First-principles data

fluorite-type purple plague, at 10 GPa; r²SCAN; V/N: 17 Å^3/atom; vs measured: AuAl2 (Fm-3m) at ambient pressure: volume 18.00 Å³/atom (diffraction)
HfZrN2 in P-6m2, No. 187, -1.5% uniaxial strain along [1-100]; PET-OMAD-S (machine-learned potential); V/N: 11 Å^3/atom
Si5C4Ge in R3m, No. 160; rev-vdW-DF2; V/N: 12 Å^3/atom
InGaSeTe in R3m, No. 160, -3% biaxial strain in the (0001) plane; LDA; V/N: 28 Å^3/atom
InScO3 in P3m1, No. 156; SevenNet-0 (machine-learned potential); V/N: 12 Å^3/atom
FeTi2S4 in C2/m, No. 12, +1% biaxial strain in the (001) plane; GGA-PBEsol; V/N: 15 Å^3/atom
Cd2OS in P3m1, No. 156, +3.6% biaxial strain in the (0001) plane; rev-vdW-DF2; V/N: 22 Å^3/atom
HfZrTa2Te8 in P2/m; PBE+D3(BJ); V/N: 27 Å^3/atom
Cd2SSe in P3m1, +1.6% biaxial strain in the (10-10) plane; GGA-PBE; V/N: 28 Å^3/atom
Ni8In3Bi in P-6m2, No. 187; MACE-MPA-0 (machine-learned potential); V/N: 15 Å^3/atom
CeAuSb2 in P4/nmm, No. 129; GGA-PBEsol; V/N: 24 Å^3/atom
Pt2Ni2GeSi3 in Pm, No. 6, -2% uniaxial strain along [100]; PET-OMat-S (machine-learned potential); V/N: 14 Å^3/atom
LaHfNO2 in Pmma, No. 51, at 12 GPa; r²SCAN; V/N: 13 Å^3/atom
Cu2NF in P-4m2, No. 115, at 10 GPa; r²SCAN; V/N: 11 Å^3/atom
SiSn in P-3m1, No. 164; PET-MAD-S 1.6 (machine-learned potential); V/N: 27 Å^3/atom
CrPb2O5 in C2/m, -0.8% uniaxial strain along [100]; GGA-PBEsol; V/N: 16 Å^3/atom; vs measured: unstrained CrPb2O5 (C2/m): volume 15.86 Å³/atom (diffraction)
SrPbTi2O6 in Imm2, No. 44, +3% uniaxial strain along [001]; MACE-MPA-0 (machine-learned potential); V/N: 13 Å^3/atom
GaAl2N3 in P3m1, No. 156, P3m1 order with 33% unlike pairs; PET-OMat-S (machine-learned potential); V/N: 11 Å^3/atom
SnReS4 in P-6m2; PBE+D3(BJ); V/N: 20 Å^3/atom
Pb2ZrSnO6 in I4mm; GGA-PBEsol; V/N: 14 Å^3/atom
rock-salt boron phosphide; GGA-PBE; V/N: 10 Å^3/atom; vs measured: BP (F-43m): volume 11.77 Å³/atom (diffraction)
antifluorite rubidium selenide in Fm-3m, No. 225, at 1 GPa; CHGNet 0.3.0 (machine-learned potential); V/N: 42 Å^3/atom; vs measured: Rb2Se (Fm-3m) at ambient pressure: volume 42.97 Å³/atom (diffraction)
CrFeO3 in R-3, No. 148, -1.2% uniaxial strain along [0001]; GGA-PBE; V/N: 10 Å^3/atom
PrBiTe2Cl2 in P4mm, No. 99, -0.5% uniaxial strain along [110]; MACE-MPA-0+D3(BJ) (machine-learned potential); V/N: 28 Å^3/atom